## MgMoN2 (P6_3/mmc)
DFT (PBEsol) results
a-axis length: 2.898 Å
c lattice constant: 10.51 Å
observed: a = 2.924 Å (powder XRD)

## RhTe6I3 (R-3c), Ru on the Rh site (Ru_{Rh}), 1 out of 4
r2SCAN+rVV10 results
a-axis length: 15.43 Å
c lattice constant: 10.01 Å
mean dopant-site bond length (CN = 6): 2.665 Å
lattice volume change on a per-atom basis: -0.522 %

## TaW3S7Se (Cm), Sb on the S site (Sb_{S}) (site 2 of 7), 1 out of 14
r2SCAN+D3(BJ) results
a-axis length: 25.60 Å
cell length b: 3.239 Å
c lattice constant: 5.613 Å
mean dopant-site bond length (CN = 3): 2.762 Å
lattice volume change on a per-atom basis: 1.963 %

## Sr7Au3 (P6_3mc)
DFT (r2SCAN) results
a-axis length: 11.09 Å
c lattice constant: 7.237 Å
observed: a = 11.07, c = 7.161 Å (diffraction)

## ordered Cs0.5Li0.5I (P4/nmm)
hybrid DFT (HSE06) results
a-axis length: 5.621 Å
c lattice constant: 10.74 Å
mass density: 3.853 g/cm3
avg. NN distance r_NN: 3.071 Å
shortest interatomic distance d_min: 2.715 Å

## MnGaGe (P4/nmm), Sn on the Ge site (Sn_{Ge}), 1 out of 8
DFT (r2SCAN) results
a-axis length: 4.075 Å
c lattice constant: 5.931 Å
mean dopant-site bond length (CN = 9): 2.805 Å
lattice volume change on a per-atom basis: 2.551 %

## SrAuZn3 (I4mm)
DFT (r2SCAN) results
a-axis length: 4.315 Å
c lattice constant: 11.07 Å
mass density: 7.743 g/cm3
avg. NN distance r_NN: 2.722 Å
shortest interatomic distance d_min: 2.564 Å

## CoNiCu2 (P3m1), Al on the Ni site (Al_{Ni}) (next to 6 Cu and 6 Ni), doped with 25% aluminum
DFT (PBEsol) results
a-axis length: 2.511 Å
c lattice constant: 16.26 Å
mean dopant-site bond length (CN = 12): 2.538 Å
lattice volume change on a per-atom basis: 2.490 %

## RuCu (P-6m2)
DFT (r2SCAN) results
a-axis length: 2.618 Å
c lattice constant: 4.331 Å
mass density: 10.63 g/cm3
avg. NN distance r_NN: 2.618 Å
shortest interatomic distance d_min: 2.618 Å

## CrTaC2 (R-3m)
DFT (PBEsol) results
a-axis length: 3.073 Å
c lattice constant: 14.31 Å

## ordered Sn0.125Ge0.75Si0.125 (Pm)
DFT (r2SCAN) results
a-axis length: 7.055 Å
cell length b: 4.069 Å
c lattice constant: 7.063 Å
angle β between the conventional lattice vectors a and c: 109.5 degrees

## MgV2O4 (I4_1/amd), Al on the vanadium site (Al_{V}), 1 out of 8
DFT (r2SCAN) results
a-axis length: 5.884 Å
c lattice constant: 8.436 Å
mean dopant-site bond length (CN = 6): 1.923 Å

## NbWMo2Te8 (P-6m2)
r2SCAN+rVV10 results
a-axis length: 3.577 Å
c lattice constant: 28.25 Å

## orthorhombic beryllium silicon nitride (Pna2_1), Ru on the Si site (Ru_{Si}), 1 out of 16
hybrid DFT (HSE06) results
a-axis length: 4.991 Å
cell length b: 5.754 Å
c lattice constant: 4.665 Å
mean dopant-site bond length (CN = 4): 1.922 Å
lattice volume change on a per-atom basis: 1.118 %

## L10 VRh, Ni on the Rh site (Ni_{Rh}), 1 out of 16
DFT (r2SCAN) results
a-axis length: 2.703 Å
c lattice constant: 3.639 Å
mean dopant-site bond length (CN = 12): 2.620 Å
lattice volume change on a per-atom basis: -0.776 %

## BSi2P (I-42d)
DFT (r2SCAN) results
a-axis length: 4.966 Å
c lattice constant: 9.862 Å